According to GW (G0W0 from LDA), wurtzite beryllium oxide in P6<sub>3</sub>mc, No. 186 (+0.8% uniaxial strain along [0001]) has a computed smallest direct gap of 10.64 eV. As measured, unstrained BeO (wurtzite, P63mc) has a band gap of 10.6 eV.